At the Buckingham (force field) level, the (001) surface of TiO2 (Pnma) (13.5 Å film) shows a surface energy of 0.7 J/m². In experiments on TiO2 (rutile, P42/mnm), the mean surface energy is 2.2 J/m² (surface enthalpy).
According to DFT-PBE, TaAsO5 (C2/c, monoclinic) has a volume of 14 Å³ per atom.
At the DFT (LDA) level, a (110)-oriented film of PtNi2 (about 8 Å thick ({100} on the underlying cubic axes)) shows a density of states within about 0.2 eV of the Fermi level of 1.786 states/eV per atom, a spin polarisation near the Fermi level of -56.32 % and a largest spin moment on one atom of 0.675 μB.
According to revPBE, a (001) film of HfNi4As2 (about 8 Å thick (on the ordered crystal's own axes), with Fe for the outermost Ni) has a magnetic moment of 0.8 μB per atom.
According to WC, the (010) facet of Ta3CN2 (Amm2, orthorhombic) (4.5 Å film) has a work function of 4.3 eV.
According to AM05, the (001) facet of GeSi2 (C2/c, monoclinic) (12.9 Å film, hydrogen-capped) (remark: doubtful: it includes the strain energy of another functional's geometry) has a surface energy relative to the bulk and H2 molecules of 0.113 J/m².
According to PET-MAD-S 1.6+D3(BJ) (machine-learned potential), AgBiOCl2 (Cmcm) has a volume of 21 Å³ per atom.
At the rev-vdW-DF2 level, chromium(III) oxide chloride (Pmmn, orthorhombic) shows a lattice constant a of 3.188 Å, a lattice constant b of 3.852 Å, a lattice constant c of 7.699 Å, a density of 3.634 g/cm³, a mean distance to the nearest neighbour of 2.090 Å and a mean spacing of the layers of 7.699 Å. As measured, CrOCl (Pmmn) has a = 3.179 Å (on the paper's own axes) and a density of 3.5 g/cm³.